[HSE] Cu3AgBr4 (P-43m): theoretical direct gap E_g,dir = 2.063 eV
[HSE] Sr3ZrTi2O9 (#164), shear strain of +0.75% between the [11-20] and [0001] directions: theoretical direct gap E_g,dir = 3.979 eV
[GGA-PBE] PbHfO2S (#25), at 8 GPa: theoretical direct gap E_g,dir = 1.341 eV
[HSE06@PBE] GaSe, atomically thin sheet: theoretical direct gap E_g,dir = 3.058 eV
[PBE0@PBE] ordered Ge0.5Si0.5O2 (#65): theoretical direct gap E_g,dir = 5.811 eV
[PBE+D3(BJ)] W2Mo2Se7Te (P3m1), +1% biaxial strain in the (0001) plane: theoretical direct gap E_g,dir = 1.197 eV
[LDA] Sc2Ge2Se5 (#164): theoretical direct gap E_g,dir = 0.625 eV
[HSE] ZrPCl (#115), at 1 GPa: theoretical direct gap E_g,dir = 1.600 eV
[B3LYP] ZnAl2SnO6 (#164), under biaxial strain of +1% in the (0001) plane: theoretical direct gap E_g,dir = 0.341 eV
[PBE+D3(BJ)] In2Sb2S3Se3 (#160), at 1 GPa: theoretical direct gap E_g,dir = 0.890 eV
[PBE0] KScHf2O6 (I-42m): theoretical direct gap E_g,dir = 5.764 eV
[HSE06@PBE] NaLiGe2Ta2O10 (#5), at 8 GPa: theoretical direct gap E_g,dir = 5.493 eV
[HSE06@PBE] Mg2CdZnO4 (Pm), +1.6% biaxial strain in the (001) plane, other dimensions held: theoretical direct gap E_g,dir = 2.706 eV
[GW (G0W0@PBE)] LiGaS2 (#156): theoretical direct gap E_g,dir = 2.078 eV [observed: LiGaS2 (Pna21): band gap = 3.93 eV (300 K, optical absorption)]
[PW91] Ge2CO6 (#21): theoretical direct gap E_g,dir = 3.406 eV
[HSE] Ba2ZrTiO6 (#123): theoretical direct gap E_g,dir = 3.368 eV
[GGA-PBEsol] Pb3ZrTi2O9 (#6): theoretical direct gap E_g,dir = 2.248 eV
[HSE06@PBE] Ba2ZrPbO6 (#123): theoretical direct gap E_g,dir = 1.842 eV
[GW (G0W0@PBE)] ordered Zr0.5Ti0.5O2 (#115), at 20 GPa: theoretical direct gap E_g,dir = 4.064 eV [observed: Zr0.5Ti0.5O2 (alloy, Pbcn) at ambient pressure: band gap = 3.65 eV (diffuse reflectance at room temperature)]
[HSE06@PBE] ordered W0.5Mo0.5O3 (#4), shear strain of +3.38% between the [100] and [010] directions: theoretical direct gap E_g,dir = 2.938 eV
[HSE] MgZrS3 (#1): theoretical direct gap E_g,dir = 1.275 eV
[GGA-PBEsol] ordered SiAs0.5P0.5, atomically thin sheet, +2% equibiaxial in-plane strain: theoretical direct gap E_g,dir = 1.619 eV
[HSE] Sr2PbSnO6 (#225): theoretical direct gap E_g,dir = 1.363 eV
[HSE06@PBE] CdGa2O4 spinel: theoretical direct gap E_g,dir = 3.309 eV [observed: band gap = 3.5 eV (powder, diffuse reflectance)]